[PBEsol] GeTeSe4 (space group Cmmm, no. 65), at 1.5 GPa: volume = 25.6 Å³ per atom
[PET-OMat-S (machine-learned potential)] VTi2ZrN4 (space group P2/m, no. 10), -2% biaxial strain in the (010) plane: volume = 9.9 Å³ per atom
[r2SCAN] Hf5N5O2 (space group C2/m, no. 12): volume = 11.5 Å³ per atom
[MACE-MPA-0 (machine-learned potential)] EuSi2 (space group P4132, no. 213): volume = 22.0 Å³ per atom; vs experiment: EuSi2 (P6/mmm): volume 21.24 Å³/atom (diffraction)